DFT results

K12VO3(O2)(PO4)3 (No. 1), spin-unpolarized
functional: r2SCAN meta-GGA
formation enthalpy: -2.29 eV/atom

UGa2 (P6/mmm)
functional: r2SCAN meta-GGA
maximum local magnetic moment: 2.56 Bohr magnetons
magnetisation μ_0M: 0.00 T
magnitude of the spin polarisation P at the Fermi energy: 0.0 %
min(E_non-FM) − E_FM: -93 meV per magnetic atom
measured: ordered moment 3 μB (for U, give or take 0.2, by neutron diffraction, on a powder), saturation moment per atom 0.98 μB (single crystal, 2 K, SQUID magnetometry)

YBi2O4Cl (P4/mmm)
functional: DD-RSH-CAM with spin-orbit coupling
offset of the lowest direct gap above the band gap calculated with DD-RSH-CAM: 0.47 eV

La2N (No. 166)
functional: r2SCAN meta-GGA
V/N: 26.6 Å^3/atom

UAl3Si (Cmmm), (010) surface
functional: RPBE
ΔE_Cl (RPBE): -1.99 eV
adsorption energy of OH calculated with the RPBE functional: -1.45 eV
RPBE adsorption energy of Cl relative to that of OH: -0.53 eV

Pt5Au(100) surface (No. 123)
functional: PET-MAD (on structures that it relaxed, not DFT)
E_a(H2O(g) dissociative adsorption, MLIP//MLIP): 0.05 eV
dissociation barrier of adsorbed H2O (MLIP, on MLIP-relaxed structures): 0.70 eV

Ba2CdAs2 (P-4m2)
functional: GGA-PBE
V/N: 33.0 Å^3/atom
measured: Ba2CdAs2 (Cmc21): volume 32.18 Å³/atom (150 K, diffraction)

Sr3GdAl8 (No. 160)
functional: r2SCAN meta-GGA
remark: the magnetic order is undecided
maximum local magnetic moment: 7.28 Bohr magnetons
magnetisation μ_0M: 0.00 T
magnitude of the spin polarisation P at the Fermi energy: 0.0 %
min(E_non-FM) − E_FM: -3 meV per magnetic atom

Rh(100) surface at 600 K under an incident Rh flux of 0.05 ML/s
functional: GGA-PBE
diffusion barrier on the terrace: 0.912 eV
step-edge descent barrier: 1.21 eV

TlCuWS4 (No. 82)
functional: r2SCAN+rVV10
magnetization M: 0.00 μ_B/atom

Cu: the Cu(111) surface with 1 O and 1 Si added, structure f64cc2
functional: our DFT code (PBEsol)
E − E_start: 0.04 eV

BaSr6O2(O2)5 (No. 12)
functional: HSE06 hybrid DFT
calculated E_g (direct): 4.83 eV

Pt6In4B(0001) surface (No. 166)
functional: RPBE
RPBE energy of CH4 fragments coadsorbed on neighboring sites: 0.88 eV

TlBe2F5 (No. 150)
functional: r2SCAN meta-GGA
formation enthalpy: -3.13 eV/atom

Na5IO6 (No. 12)
functional: r2SCAN+rVV10
magnetization M: 0.00 μ_B/atom

LiEuF3 (No. 221)
functional: r2SCAN meta-GGA
V/N: 11.1 Å^3/atom

Mg MOF-74 with Ni on 1 of six sites and N on its rings
functional: our DFT code (PBE-D3)
BE of PH3: 94.4 kJ/mol
density: 0.981 g/cm^3
maximum inscribed sphere diameter: 11.2 Å
pore-limiting diameter (PLD): 10 Å

ZrO2: monoclinic ZrO2 with 3 O removed, in charge state +1, structure 14e62f
functional: r2SCAN meta-GGA
E − E_start: 0.14 eV

molybdenum borosilicide (No. 140)
functional: r2SCAN+rVV10
magnetization M: 0.00 μ_B/atom

Lu3HfCN3 (No. 160)
functional: HSE06 hybrid DFT
calculated band-gap energy: 0.00 eV

Rb2Te2S (No. 9)
functional: r2SCAN meta-GGA
density: 4.00 g/cm^3
E_compound − E_competing phases: 23 meV atom⁻¹
cohesive energy per atom: 2.70 eV/atom

AFI-structured AlPO4 at a temperature of 370 K and a pressure of 5 bar, SF6 diluted to 10% in N2
functional: our DFT code (PBE-D4)
adsorption selectivity: 313

LiPt3B (P-62m), (11-20) surface
functional: r2SCAN meta-GGA
specific surface energy: 1.21 J/m2

GaN: GaN with 1 Mg and 1 Zn added, and 2 Ga and 1 N removed, structure 791cac
functional: our DFT code (PBEsol)
E − E_start: -0.94 eV

Li2HfCu (No. 129)
functional: r2SCAN meta-GGA
density: 5.93 g/cm^3
cohesive energy per atom: 3.40 eV/atom
N(E_F): 0.45 per eV per atom

BaSrFe2O6 (No. 166)
functional: r2SCAN+U
V/N: 12.6 Å^3/atom

L12 NbZn3(100) surface
functional: GGA-PBE
specific surface energy: 1.79 J/m2

BEtCl2, 150 °C
functional: B3LYP-D3(BJ) saddle energies with OrbMol vibrations in transition-state theory and a hole-coating simulation
log₁₀(exposure to coat the hole/(Pa·s)): 1.47
log₁₀ θ (slower surface): -3.45

PdS6Cl2 (No. 64)
functional: vdW-DF3-opt2
magnetization M: 0.00 μ_B/atom

Ba2ScInO5 (No. 46)
functional: r2SCAN meta-GGA
formation enthalpy: -2.87 eV/atom

Mn3InC (No. 221)
functional: GGA-PBEsol
V/N: 11.5 Å^3/atom

Be-doped BP (10^18.55 cm⁻³) grown at 1100 °C with an anion share of 0.1
functional: VASP (PBEsol)
remark: an upper limit
common logarithm of the compensating charge per cubic centimetre: 12